Within r²SCAN, a sheet of CuInAsCl (remark: doubtful) is found to have a density of electronic states g(E) within roughly 0.2 eV on either side of the Fermi level of 0.414 states/eV per atom.
Within GGA-PBEsol, WNb2CN2 (Immm) is found to have a calculated E_gap of 0.00 eV.
Bi2RuAlO6 (P4/mmm, No. 123) was studied in MACE-MPA-0 (machine-learned potential), where its atomic volume equals 11.8 A^3/atom.
In the lab, Li (P63/mmc) shows a volume of 21.34 Å³/atom (78 K, diffraction). Within GGA-PBEsol, hcp Li is found to have an atomic volume of 20.2 A^3/atom.
ordered TiNiGe0.5Si0.5 (Pmn21, No. 31) was studied in MACE-MPA-0 (machine-learned potential), where its formation enthalpy equals -0.76 eV/atom.
Within PBE+D3(BJ), Ga5AlP5As (Cm, No. 8) (+0.5% biaxial strain in the (001) plane) is found to have a calculated E_gap of 0.58 eV.
Within r²SCAN, ordered Sc0.5In0.5N (P4/nmm, No. 129) is found to have a me* of 0.35 m₀.
Within HSE03, SnGeBi2Te5 (R3m, No. 160) is found to have a calculated E_gap of 0.38 eV.
NbW (Cmmm) was studied in r²SCAN, where its lowest optical phonon frequency at Γ (imaginary shown as negative) equals 168.9 1/cm.
Within GGA-PBE, Ta3Nb2C5 (R-3m) (-0.5% biaxial strain in the (0001) plane) is found to have an atomic volume of 11.2 A^3/atom.
Experimentally, PbSnO3 (Fd-3m) at ambient pressure has a volume of 15.39 Å³/atom (diffraction). Within MS2, cubic perovskite PbSnO3 (at 7.5 GPa) is found to have an atomic volume of 12.9 A^3/atom.
Within PET-OMAD-S (machine-learned potential), InY3Al2N6 (P3m1, No. 156) is found to have a formation enthalpy of -1.10 eV/atom.